First-principles data

Within PET-OMat-S+D3(BJ) (machine-learned potential), Cu3TaTe2Se2 [Cmm2, #35] is found to have a volume of 23.1 Å³/atom.
TiWAl [Fmm2] was studied in PBEsol, where its volume equals 15.6 Å³/atom.
Within PBE, zinc-blende InSb [F-43m] is found to have a volume of 36.5 Å³/atom. Measurements on it find a volume of 33.98 Å³/atom (diffraction).
Within PET-OMat-S (machine-learned potential), TiTaSi2 [Immm, #71] is found to have a volume of 15.3 Å³/atom.